formula & space group & system & method & remark & result & measured \\
\hline
MgSc2HfO6 & P-3m1 & - & PBEsol & - & formation energy per atom -3.22 eV per atom & - \\
tetragonal Pb$_{3}$SnS$_{4}$ & P4/mmm, No. 123 & - & PBEsol & - & cell volume per atom 25.6 Å3/atom & - \\
tetragonal LiPb & P4/mmm, No. 123 & - & PET-MAD-S 1.6 (machine-learned potential) & - & elastic tensor component C$_{44}$ 11.33 GPa; Poisson's ratio (Hill) 0.368; longitudinal sound velocity v$_{l}$ (polycrystalline) 2.484 km/s; speed of sound (shear waves, polycrystal) 1.136 km/s; Debye temperature derived from elastic moduli 135.5 K & - \\
NbO2 & Fm-3m & at 6 GPa & PET-OMat-S (machine-learned potential) & - & cell volume per atom 10.5 Å3/atom & NbO2 (I41/a) at ambient pressure: volume 11.69 Å³/atom (diffraction) \\
rock-salt MgS & Fm-3m & - & PBEsol+SOC & - & electron band mass 0.34 m_0 & - \\
Mg4TeSe3 & P-43m & - & PBEsol & - & volumetric mass density 3.443 g cm⁻³; mean NN distance 2.608 Å; lattice parameter a 6.062 Å; average distance from the Mg site to its 4 nearest neighbors 2.626 Å & - \\
alpha-GeTe & R3m & - & PBEsol & doubtful: the gap is so narrow that the bands may be inverted & harmonic average of the effective mass of holes over crystal directions 0.121 m_0 & hole mass 0.3 m_e (2e+20 carriers per cm³, density-of-states) \\
monoclinic AuB$_{3}$O$_{6}$ & C2, No. 5 & cell parameters taken from LaB$_{3}$O$_{6}$ & r2SCAN & - & average DOS within approximately ±0.2 eV of the Fermi level 0.384 states/eV per atom & - \\
monoclinic WGeSi & Cm, No. 8 & - & PET-OMat-S (machine-learned potential) & without LO-TO splitting & ω$_{max}$(Γ) 383 cm^-1 & - \\
Pt2CuAl2 & P3m1 & - & MACE-MPA-0 (machine-learned potential) & - & compression modulus 146 GPa & - \\
tetragonal ordered Ti$_{0.5}$Zr$_{0.5}$SiO$_{4}$ & I$\bar{4}$, No. 82 & - & PBE & - & cell volume per atom 9.6 Å3/atom & - \\
cubic BaZrO$_{3}$ & - & R3m starting geometry & GW (G₀W₀@PBE) & - & computed energy gap 4.61 eV & band gap 5.3 eV (cubic perovskite) \\
MnCo2Pd & P4mm & +1% uniaxial strain along [110] & PBE & - & average DOS within approximately ±0.2 eV of the Fermi level 0.719 states/eV per atom; mean Fermi speed 3.028 10⁵ m/s; spin polarization P close to the Fermi level -50.06 %; max. atomic spin moment m$_{s}$ 3.439 μB & - \\
tetragonal Nb$_{2}$SiN & P4/mmm, No. 123 & - & PBEsol & - & average DOS within approximately ±0.2 eV of the Fermi level 0.605 states/eV per atom; mean Fermi speed 5.531 10⁵ m/s; shear modulus (VRH average) 101.8 GPa; Young's modulus E in the Hill approximation 262.8 GPa; elastic tensor component C$_{11}$ 338.0 GPa; elastic tensor component C$_{12}$ 208.7 GPa & - \\
Hf2Ag & I4/mmm & - & r2SCAN & - & lowest zone-centre optic mode frequency (negative when imaginary) 106.5 cm^-1 & - \\
HfCo2NiSi4 & Pm & - & LAK & doubtful: it includes the strain energy of another functional's geometry & formation energy per atom -0.17 eV per atom & - \\
InGaNAs & P3m1 & - & PBE+D3 & - & elastic tensor component C$_{33}$ 174.1 GPa; elastic tensor component C$_{44}$ 24.77 GPa & - \\
orthorhombic PbSiO$_{4}$ & Pmn2$_{1}$, No. 31 & - & PBE & doubtful: it includes the strain energy of another functional's geometry & formation energy per atom -1.44 eV per atom & - \\
trigonal Al$_{3}$P$_{2}$As & P3m1, No. 156 & - & PET-OMat-S (machine-learned potential) & - & shear modulus (VRH average) 43.78 GPa; Young's modulus E in the Hill approximation 110.4 GPa; elastic tensor component C$_{11}$ 143.4 GPa; elastic tensor component C$_{12}$ 48.22 GPa; elastic tensor component C$_{13}$ 38.68 GPa; elastic tensor component C$_{33}$ 153.3 GPa & - \\
HfZrMo2N4 & Pmm2 & -2% biaxial strain in the (001) plane & PBEsol & - & cell volume per atom 10.3 Å3/atom & - \\
Lu2ScAlO6 & R-3 & +1.5% shear strain between [1-100] and [0001] & PET-OMAD-S (machine-learned potential) & - & strain energy per atom 0.401 meV/atom; τ 0.788 GPa & - \\
tetragonal LiBGeO$_{4}$ & I$\bar{4}$, No. 82 & ε$_{biax}$ = +1.2% in the (001) plane & PBEsol & doubtful & harmonic average of the effective mass of holes over crystal directions 4.251 m_0 & - \\
Ga3Al3N4As2 & Pmm2 & -1% uniaxial strain along [010] & LDA & - & computed energy gap 0.00 eV & - \\
rhombohedral TaGe$_{2}$Sb & R3m, No. 160 & - & MACE-MPA-0 (machine-learned potential) & doubtful: it relaxed to a cell whose proportions differ from the given one's by over 8% & shear modulus (VRH average) 9.29 GPa; Young's modulus E in the Hill approximation 26.44 GPa; elastic tensor component C$_{11}$ 80.61 GPa; elastic tensor component C$_{12}$ 45.63 GPa; elastic tensor component C$_{13}$ 52.07 GPa; elastic tensor component C$_{33}$ 58.38 GPa & - \\